When tetragonal CaLi2Zn2 (I4/mmm, tetragonal) is calculated with HSE06 hybrid DFT, the calculated band-gap energy is 0.00 eV.
In the lab, Mg0.25Zn0.75O (alloy, wurtzite, P63mc) shows a band gap of 3.8 eV (film, 300 K, optical absorption). We ran mBJ on trigonal MgZn3O4 (P3m1, trigonal) (+2.25% axial strain in the [0001] direction) and found that its calculated band-gap energy is 2.95 eV.
We ran r2SCAN meta-GGA on Hf3WN4 (Cmmm) and found that its calculated band-gap energy is 0.00 eV.
When cubic Rh3Ir (Pm-3m, cubic) is calculated with HISS, the calculated band-gap energy is 0.00 eV.
When unstrained SrAl2O4 (P21) is measured, the band gap is 6.5 eV. We ran DD-r2SCANH on monoclinic strontium monoaluminate (SrAl2O4) (C2, monoclinic) (-1.5% isotropic strain within the (010) plane) and found that its calculated band-gap energy is 8.06 eV.
Measurements on HgSe (F-43m) find a band gap of 0.0 eV (zero-gap material). We ran HSE06 hybrid DFT on tetragonal mercury(II) selenide (HgSe) (P4_2/mnm, tetragonal) and found that its calculated band-gap energy is 0.00 eV.
When orthorhombic Ti3CuB4 (Pmmm, orthorhombic) is calculated with r2SCAN-L, the calculated band-gap energy is 0.00 eV.
When monoclinic POFCl2 (P2_1/c, monoclinic) (at 4 GPa) is calculated with DD-RSH-CAM, the calculated band-gap energy is 9.61 eV.